{"compound": "ThCr2Si2-type LaCo2Si2", "method": "PET-OMat-S (machine-learned potential)", "mean atomic volume [A^3/atom]": 16.1, "experimental value": "volume = 16.27 Å³/atom (diffraction)"}
{"compound": "Fe2CoPt3Ni2 intermetallic", "space_group": "Pmm2, #25", "method": "MACE-MPA-0 (machine-learned potential)", "mean atomic volume [A^3/atom]": 13.2}
{"compound": "LaPbAlTiO6", "space_group": "P42/mmc", "system": "-2% biaxial strain in the (001) plane", "method": "PBEsol", "mean atomic volume [A^3/atom]": 11.1}
{"compound": "Co4Hf4Si7", "space_group": "I4/mmm", "system": "+1% biaxial strain in the (001) plane", "method": "SevenNet-0 (machine-learned potential)", "mean atomic volume [A^3/atom]": 14.1}
{"compound": "rhombohedral Ni3Se2", "space_group": "R32", "method": "LDA", "mean atomic volume [A^3/atom]": 14.1, "experimental value": "volume = 15.22 Å³/atom (diffraction)"}
{"compound": "Ga2Al3 intermetallic", "space_group": "C2/m, #12", "system": "-1.2% biaxial strain in the (001) plane", "method": "PET-MAD-S 1.6 (machine-learned potential)", "mean atomic volume [A^3/atom]": 16.2}
{"compound": "TaC", "space_group": "F-43m", "method": "LAK", "mean atomic volume [A^3/atom]": 14.3, "experimental value": "TaC (Fm-3m): volume = 11.04 Å³/atom (diffraction)"}
{"compound": "RbFePBr", "space_group": "Cc, #9", "method": "PBE", "remark": "doubtful", "mean atomic volume [A^3/atom]": 29.3}
{"compound": "indium gallium aluminum phosphide (In2Ga3AlP6)", "space_group": "Cm, #8", "system": "at 3 GPa", "method": "PBEsol", "mean atomic volume [A^3/atom]": 19.2}
{"compound": "B2 AuCd", "space_group": "Pm-3m, #221", "system": "+1.6% biaxial strain in the (001) plane", "method": "PET-MAD-S 1.6 (machine-learned potential)", "mean atomic volume [A^3/atom]": 18.8, "experimental value": "unstrained AuCd (Pm-3m): volume = 18.30 Å³/atom (diffraction)"}
{"compound": "RbGa3", "space_group": "I-4m2", "system": "-1.2% biaxial strain in the (100) plane", "method": "PBE", "mean atomic volume [A^3/atom]": 25.9}
{"compound": "tantalum niobium titanium carbide (Ta2NbTiC3)", "space_group": "R3m, #160", "system": "at 10 GPa", "method": "PBEsol", "mean atomic volume [A^3/atom]": 11.5}
{"compound": "BaSrTiZrO6", "space_group": "F-43m", "system": "-2.4% biaxial strain in the (001) plane", "method": "rigid-ion Morse (force field)", "mean atomic volume [A^3/atom]": 13.1}
{"compound": "BaCu2PCl", "space_group": "I4mm, #107", "method": "PET-OMat-S+D3(BJ) (machine-learned potential)", "mean atomic volume [A^3/atom]": 21.9}
{"compound": "chromium phosphide (CrP)", "space_group": "P6_3/mmc, #194", "method": "PBEsol", "mean atomic volume [A^3/atom]": 15.1, "experimental value": "CrP (Pnma): volume = 12.47 Å³/atom (diffraction)"}
{"compound": "potassium silver gold phosphide (K4AgAuP2)", "space_group": "C2/m, #12", "system": "C2/m order with 33% unlike pairs", "method": "PBEsol", "mean atomic volume [A^3/atom]": 27.3}